Simulation summary

Crystal  Space group  System  Theory  Calculated band gap [eV]  experimental value
Si3Sb4  P63/m  -  BEEF-vdW  0.00  -
LaAu4Sb  #216  -  PBEsol  0.00  -
BaLaZn2Si2  P-3m1  -1% biaxial strain in the (0001) plane  MS1  0.00  -
NaBiS2  #141  -  HSE06  1.19  NaBiS2 (alloy, Fm-3m): band gap 1.4 eV (nanostructure, optical absorption)
Mg3HgTe4  #215  -  DD-RSH-CAM  2.31  -
Mg3Y3PtSi2  #189  -  HSE06  0.00  -
Y4Te3S4  C2/m  -  HSE06  2.16  -
NaScPb2O6  #146  -  MS2  1.14  -